Calculations on Cd1 Hg1 Se4 Zn2 (P3m1, trigonal) (+2% equibiaxial strain in (11-20)) with MACE-MPA-0 (machine-learned potential) yield a V/N of 27.6 A^3/atom.
With SevenNet-l3i5 (machine-learned potential), we obtain for InGaAlN3 (P3m1) a formation energy per atom of -0.55 eV atom⁻¹.
Calculations on WGeSi (Cm) (+1% biaxial strain in the (001) plane) with PET-OMat-S (machine-learned potential) yield a V/N of 14.8 A^3/atom.
Calculations on BP (P63/mmc) with PBEsol yield a mean density of states in a window of roughly ±0.2 eV centred on EF of 0.268 states/eV per atom, a mean magnitude of the group velocity on the Fermi surface of 10.49 10⁵ m/s and an energy relative to zinc blende of 1115 meV per atom.
Calculations on RuCo3Si4 (R3) with PBEsol yield a mean density of states in a window of roughly ±0.2 eV centred on EF of 0.604 states/eV per atom, a spin polarization near the Fermi level of -36.63 % and a highest spin magnetic moment among all atomic sites of 0.249 Bohr magnetons.
With r²SCAN, we obtain for Ge2 Hf1 O6 Zr1 (P4/mmm, tetragonal) a theoretical bandgap energy of 1.76 eV.
With rev-vdW-DF2, we obtain for Al3B5N8 (Amm2) an electron band mass of 0.52 m_0.
With PBE, we obtain for Br1 Cl1 Cs1 I1 Sn1 (P4/mmm, tetragonal) (uniaxially strained by +2.4% along [100]) (remark: doubtful) an elastic strain energy of 2.561 meV per atom.
With optB88-vdW, we obtain for Al1 B1 Ga1 N3 (P63mc, hexagonal) (remark: doubtful: it includes the strain energy of another functional's geometry) a formation energy per atom of -0.50 eV atom⁻¹.
With GW (G0W0@LDA), we obtain for Hf2 S1 Se3 (P3m1, trigonal) (uniaxially strained by +2.4% along [11-20]) a theoretical bandgap energy of 0.76 eV. Experimentally, unstrained Hf2 S1 Se3 (alloy, P-3m1) has a band gap of 1.35 eV (300 K, optical absorption edge).
Calculations on BaCuCoAs2 (F222) with PBE yield a formation energy per atom of -0.50 eV atom⁻¹.
With LDA, we obtain for Ag1 Cr1 Se1 Te1 (R3m, rhombohedral) a V/N of 22.0 A^3/atom.
Calculations on Ge1 O7 Si1 Y2 (Cm, monoclinic) (-1% equibiaxial strain in (001)) with MACE-MPA-0 (machine-learned potential) yield an elastic strain energy of 1.559 meV per atom and a direction-averaged in-plane stress σip (positive for tension) of -1.769 GPa.
With MACE-MPA-0 (machine-learned potential), we obtain for Co7 Cu1 (C2/m, monoclinic) (uniaxially strained by -1% along [001]) an elastic strain energy of 0.524 meV per atom and a stress along the uniaxial loading direction (positive for tension) of -1.493 GPa.
Calculations on YAl4N5 (R-3m) (+1% biaxial strain in the (10-10) plane) with PBE yield a theoretical direct band gap of 1.280 eV.
Calculations on a 2D sheet of Ge2 S5 Sb1 Sc1 (+1.5% equibiaxial in-plane strain) with SCAN (remark: doubtful) yield an E_vac − E_VBM of 6.75 eV.
Calculations on W3MoGe3Si5 (P4mm) (+1.2% biaxial strain in the (001) plane) with PBEsol yield a unit cell dimension a of 3.278 Å, a lattice parameter c of 15.86 Å, a crystal density of 9.801 g cm⁻³, a ⟨dNN⟩ of 2.599 Å, a distance from silicon to the closest atom in its first coordination shell of 2.569 Å and a distance from Si to its farthest first-shell neighbor of 2.705 Å.
With PBE, we obtain for Zn2Cl3Br (P-6m2) a V/N of 25.9 A^3/atom.
Calculations on TlSe-type thallium indium diselenide with r²SCAN yield a theoretical bandgap energy of 1.04 eV. Experimentally, it has a band gap of 1.18 eV (300 K, optical absorption edge).
Calculations on LiAsF6 (R-3) (+3% biaxial strain in the (10-10) plane, other dimensions held) with HSE06@PBE yield a theoretical direct band gap of 7.305 eV.
Calculations on ReMnPt4Ga2 (R-3m) with PBEsol (remark: doubtful) yield a mean density of states in a window of roughly ±0.2 eV centred on EF of 0.831 states/eV per atom.
With PBE, we obtain for HZO (HfZrO4) (I-4m2, tetragonal) a static dielectric constant of 15.0. When Hf0.5Zr0.5O2 (alloy, mixed orthorhombic/tetragonal) is measured, the static permittivity is 61 (298 K, 10 nm ALD film, oxygen-deficient (0.1 s ozone dose), 1 kHz, zero bias, small-signal capacitance).
With LDA, we obtain for cubic Heusler Mn3Ga (lattice fixed to that of Ru3Ga) a net spin moment of 1.51 μB per atom. Experiment gives Mn3Ga (cubic D0_3, Fm-3m) a saturation moment per atom of 0.133 μB (film, 300 K, on V-buffered MgO, possible atomic disorder).
Calculations on C3 Hf3 Mo2 N3 W1 (P31m, trigonal) with PBEsol yield a V/N of 11.0 A^3/atom.
With PBE+D3(BJ), we obtain for As1 Ca1 I1 Zn1 (P3m1, trigonal) a crystal density of 4.071 g cm⁻³, a ⟨dNN⟩ of 2.693 Å, a unit cell dimension a of 4.263 Å, a lattice parameter c of 7.964 Å and an average distance from the Ca site to the atoms in its nearest-neighbour shell of 2.783 Å.
With PBEsol, we obtain for Cd2 S1 Te1 (P3m1, trigonal) (+3% equibiaxial strain in (0001)) a lowest ω_opt(Γ) (< 0 if imaginary) of 31.91 cm-1.
With GFN1-xTB (tight binding), we obtain for titanium nitride (TiN) (remark: without LO-TO splitting) a highest-frequency Γ mode without LO–TO splitting of 289 cm-1.
With PBE+D3(BJ), we obtain for CdZnO2 (R3m) (-1% biaxial strain in the (0001) plane) an elastic strain energy of 1.352 meV per atom and a direction-averaged in-plane stress σip (positive for tension) of -1.544 GPa.
Calculations on In1 N4 Sc3 (P-6m2, hexagonal) with PBE yield an electron band mass of 0.25 m_0.
Calculations on Zn4CdS5 (I-4m2) with rSCAN yield an electron band mass of 0.19 m_0.
With r²SCAN, we obtain for zirconium nitride (ZrN) (P63/mmc, hexagonal) (-0.8% equibiaxial strain in (0001)) (remark: doubtful) a mean magnitude of the group velocity on the Fermi surface of 4.732 10⁵ m/s.
Calculations on C1 Se6 Sn2 (C222, orthorhombic) (at a pressure of 3 GPa) with PBEsol yield a distance from Se to its farthest first-shell neighbor of 2.537 Å and a volumetric strain of -9.190 %.